Simulation summary

## orthorhombic ordered In0.5Ga0.5Sb0.25P0.75 (Cmm2)
PW91 results
remark: doubtful: it includes the strain energy of another functional's geometry
excess enthalpy over a mechanical mixture of P-43m In4SbP3 and P-43m Ga4SbP3: 21.32 meV/atom

## monoclinic ordered ZnGa0.5Al1.5O4 (Cm)
DFT-LDA results
lattice parameter along the a axis: 16.95 Å
lattice parameter b: 3.066 Å
lattice parameter c: 5.310 Å

## gamma-InSe (R3m), sheet, 2 layers
DFT-LDA results
conduction-band effective mass: 0.15 mₑ

## rhombohedral GeScSbTe4 (R3m)
rev-vdW-DF2 results
calculated E_gap: 0.3 eV

## orthorhombic Ca4InAuN2 (Amm2)
DFT (PBEsol) results
mean atomic volume: 20 Å³/atom

## cubic palladium diarsenide (PdAs2) (Pa-3), S_As center, 6.25% S substitution
DFT (PBE) results
lattice parameter along the a axis: 6.069 Å
mean distance between the dopant and its 4 nearest neighbours: 2.487 Å
change in average atomic volume: -0.320 %

## Ta2O5 (Pbam)
MACE-MPA-0 (machine-learned potential) results
remark: doubtful: it relaxed to a cell whose proportions differ from the given one's by over 8%
mean atomic volume: 17 Å³/atom
experimental value: Ta2O5 (Pmmm): volume = 12.73 Å³/atom (diffraction)

## orthorhombic HfTa3Se8 (Pmmm)
MACE-MPA-0 (machine-learned potential) results
ΔHf: -0.7 eV atom⁻¹

## tetragonal Ga2S2Te (I4_1md), Zn_Ga center, 6.25% Zn substitution
DFT (PBEsol) results
lattice parameter along the a axis: 7.059 Å
lattice parameter c: 10.18 Å
mean distance between the dopant and its 4 nearest neighbours: 2.412 Å
change in average atomic volume: -0.399 %

## rhombohedral strontium disilicide (SrSi2) (R-3m), (11-20) surface, thickness t = 5.8 Å
DFT (PBE) results
remark: doubtful
D(E) averaged from about 0.2 eV below to about 0.2 eV above EF: 0.059 states/eV per atom

## rutile tin dioxide
revPBE+D3(BJ) results
remark: doubtful: it includes the strain energy of another functional's geometry
ΔHf: -1.7 eV atom⁻¹
experimental value: formation enthalpy = -580.7 kJ/mol, or -2.006 eV/atom (tetragonal, 298 K)

## triclinic SnSiGeO6 (P1), V_O⁰ center (site 5 of 6), 27-atom supercell, referenced to the pure elements
MACE-MPA-0 (machine-learned potential) results
formation enthalpy: 3.4 eV

## rhombohedral ferrous chloride (FeCl2) (R-3m), two-dimensional crystal, 2-layer slab
DFT-LDA results
total magnetic moment per atom: 1.3 μB per atom

## (001) tetragonal MgCuO2 surface (I4_1/amd), thickness t = 4.5 Å
DFT-LDA results
avg. NN distance rNN: 2.000 Å
minimum distance between any two atoms: 2.000 Å

## ScCuP2 (P4/nmm)
DFT (PBE) results
lattice parameter along the a axis: 3.596 Å
lattice parameter c: 9.360 Å
crystallographic density Dx: 4.678 g/cm3
avg. NN distance rNN: 2.515 Å
minimum distance between any two atoms: 2.400 Å

## α-tungsten diphosphide, Se_P center (8-fold site), site fraction 1/24
PET-OMAD-S (machine-learned potential) results
substitution energy: 1.1 eV

## (11-20) trigonal GeSiCSn surface (P3m1), thickness t = 5.6 Å
DFT (PBEsol) results
calculated E_gap: 0.0 eV

## Cu3Au-type HfRh3, Zr_Hf center, site fraction 1/8
DFT (PBEsol) results
D(E) averaged from about 0.4 eV below to about 0.4 eV above EF: 0.885 states/eV per atom

## monoclinic ordered CuInS1.5Se0.5 (C2), Se_S⁰ center (site 1 of 2), 32-atom supercell, referenced to the pure elements
PET-OMat-S (machine-learned potential) results
formation enthalpy: 0.2 eV

## (110) chalcopyrite copper gallium diselenide surface, thickness t = 7.9 Å
MS2 results
IP: 5.2 eV

## rhombohedral ordered PbS0.5Se0.5 (R-3m), Se_S⁰ center, 28-atom supercell, referenced to the pure elements
DFT-LDA results
formation enthalpy: 0.2 eV

## TaPbS2 (P63/mmc), (11-20) surface, 8.4 Å film
DFT (PBEsol) results
vacuum work function: 3.9 eV

## tetragonal lithium thiophosphate (Li3PS4) (I-42m), (100) surface, thickness t = 5.5 Å
PET-MAD-S 1.6 (machine-learned potential) results
surface energy σ: 0.5 J/m2

## cubic perovskite cesium calcium bromide (Pm-3m)
DFT (PBE) results
mean atomic volume: 38 Å³/atom